According to PBE, Ta2Nb4CN2 [C2] (-1% uniaxial strain along [001]) has a theoretical electronic band gap of 0.00 eV.

According to r2SCAN, PbTiBa$_{2}$O$_{6}$ [Amm2] (+1.5% (001) biaxial strain) has a theoretical E$_{g}$^dir of 1.267 eV.

At the r2SCAN level, GaAlAg$_{2}$Te$_{4}$ [I$\bar{4}$] shows a theoretical E$_{g}$^dir of 1.162 eV.

According to LAK, Ta$_{2}$ScLuO$_{8}$ [I$\bar{4}$] has a m$_{h}$* (harmonic average over directions) of 1.957 m_e.

At the PBEsol level, CuF [P6$_{3}$/mmc] shows a crystallographic density D$_{x}$ of 5.115 g/cm^3, a mean nearest-neighbor separation of 2.022 angstrom, a length of lattice vector a of 3.502 angstrom, a lattice parameter c of 5.047 angstrom and an average distance from the Cu site to its 4 nearest neighbors of 2.147 angstrom.

In the lab, unstrained La2O3 (P-3m1) shows a highest zone-centre phonon of 408 cm⁻¹ (single crystal, Raman spectroscopy). According to MACE-MPA-0 (machine-learned potential), A-La$_{2}$O$_{3}$ (-0.75% uniaxial deformation along [1$\bar{1}$00]) (remark: without LO-TO splitting) has a highest Γ-point phonon frequency of 408 cm-1.

At the PET-OMAD-S (machine-learned potential) level, TaNb3N4 [P-6m2] shows a Voigt–Reuss–Hill shear modulus of 190.3 GPa, a Young's modulus E in the Hill approximation of 471.6 GPa, an elastic stiffness coefficient c$_{11}$ of 527.0 GPa, an elastic stiffness coefficient c$_{12}$ of 175.5 GPa, an elastic stiffness coefficient c$_{13}$ of 158.1 GPa and an elastic stiffness coefficient c$_{33}$ of 687.3 GPa.

According to PBE, GaInZn$_{3}$O$_{6}$ [R3m] (+3% uniaxial deformation along [0001]) has an avg. transverse strain ε$_{T}$ of -0.845 %.

According to PBEsol, SiGe [Cm] has a volume per atom of 21.5 A^3/atom.

According to HSE06@PBE, Al$_{2}$GaN$_{2}$P [P2$_{1}$] (+1% uniaxial deformation along [100]) has a theoretical electronic band gap of 3.57 eV.

At the PBEsol level, NaS [Fm$\bar{3}$m] (under 6 GPa) shows an average DOS within approximately ±0.2 eV of the Fermi level of 1.532 states/eV per atom and a mean Fermi velocity ⟨v$_{F}$⟩ of 2.420 10⁵ m/s.

According to LDA, MgGeN$_{2}$ [P3m1] (-0.75% (0001) biaxial strain) has a volume per atom of 11.5 A^3/atom.

According to PBEsol, a two-dimensional crystal of MoHfS$_{4}$ (biaxial strain ε$_{∥}$ = +1.5%) has a theoretical electronic band gap of 0.00 eV.

According to r2SCAN, ZrHfCo$_{4}$Si$_{4}$ [C2/m] (+2% (010) biaxial strain) has a longest center-to-vertex distance in the Zr coordination polyhedron of 3.115 angstrom and an ε$_{zz}$ (z normal to the (010) plane) of -1.467 %.

At the r2SCAN level, Fe3RhN [Pm-3m] (remark: doubtful) shows a volume per atom of 11.3 A^3/atom.

Experiment gives LiPO3 (P21/c) a volume of 11.91 Å³/atom (diffraction). At the r2SCAN+D3(BJ) level, LiPO$_{3}$ [R3m] shows a volume per atom of 14.5 A^3/atom.

According to CHGNet 0.3.0 (machine-learned potential), ZnGaInO$_{4}$ [R3m] (-1% (0001) biaxial strain) has an energy difference ΔE with respect to the unstrained lattice of 1.644 meV/atom and a direction-averaged in-plane stress σ$_{ip}$ (positive for tension) of -2.128 GPa.

At the LDA level, Al$_{3}$As$_{2}$Sb [P3m1] (at the lattice parameters of Ga$_{3}$As$_{2}$Sb) shows a theoretical E$_{g}$^dir of 0.405 eV.

At the PBEsol level, wolframite-type NbScO$_{4}$ (+1% (001) biaxial strain) shows an electron effective mass of 1.66 m_e.

At the MACE-MPA-0 (machine-learned potential) level, GaIn$_{5}$NAs$_{5}$ [P3m1] (remark: without LO-TO splitting) shows a highest Γ-point phonon frequency of 515 cm-1.

When InBr (Cmcm) is measured, the band gap is 2.13 eV (single crystal, 2 K, wavelength-modulated absorption). At the HSE06@PBE level, InBr [Cmcm] shows a theoretical electronic band gap of 1.48 eV.

In the lab, unstrained VAs (Pnma) shows a band gap of 0 eV (metallic, no gap). At the LDA level, MnP-type VAs (+3% (010) biaxial strain) shows a theoretical electronic band gap of 0.00 eV.

According to LDA, BaTaO3 [Pm-3m] has an enthalpy of formation of -3.30 eV per atom.

According to r2SCAN, beta-MgPd3 [Pm-3m] has an average DOS within approximately ±0.2 eV of the Fermi level of 0.872 states/eV per atom and a mean Fermi velocity ⟨v$_{F}$⟩ of 3.364 10⁵ m/s.

According to PET-OMat-S+D3(BJ) (machine-learned potential), Sn$_{4}$Se$_{5}$S$_{3}$ [Cm] (-0.5% uniaxial deformation along [100]) has an energy difference ΔE with respect to the unstrained lattice of 0.117 meV/atom and a uniaxial normal stress (compression negative) of -0.316 GPa.

When unstrained AlN (P63mc) is measured, the shear modulus is 131 GPa, the C11 is 410 GPa, the C12 is 140 GPa and the C13 is 99 GPa. When unstrained AlN (hexagonal, P63mc) is measured, the Young's modulus is 345 GPa. According to PBEsol, wurtzite AlN [P63mc] (on the lattice of GaN) has a Voigt–Reuss–Hill shear modulus of 115.7 GPa, a Young's modulus E in the Hill approximation of 273.9 GPa, an elastic stiffness coefficient c$_{11}$ of 319.2 GPa, an elastic stiffness coefficient c$_{12}$ of 80.09 GPa and an elastic stiffness coefficient c$_{13}$ of 48.59 GPa.

According to PBE, In3I2Br [P-6m2] has an enthalpy of formation of -0.62 eV per atom.

At the PBE level, NbTiGeSi$_{3}$ [C2] (-1% uniaxial deformation along [100]) shows a D(E$_{F}$) of 0.264 states/eV per atom.

According to PET-OMat-S (machine-learned potential), Ir$_{2}$CoSi$_{6}$ [Immm] has a lowest zone-center optical phonon frequency (negative if imaginary) of 90.56 cm-1.

At the PET-MAD-S 1.6 (machine-learned potential) level, Ba3Sr [P63/mmc] shows a volume per atom of 63.5 A^3/atom.

As measured, TiPbO3 (P4mm) has a volume of 12.68 Å³/atom (298 K, diffraction). According to PBEsol+U, cubic TiPbO$_{3}$ has a volume per atom of 12.2 A^3/atom.

At the EAM (force field) level, Cu$_{3}$Ni$_{2}$ [C2/m] (-2.4% (001) biaxial strain) shows an energy difference ΔE with respect to the unstrained lattice of 10.02 meV/atom and a direction-averaged in-plane stress σ$_{ip}$ (positive for tension) of -6.010 GPa.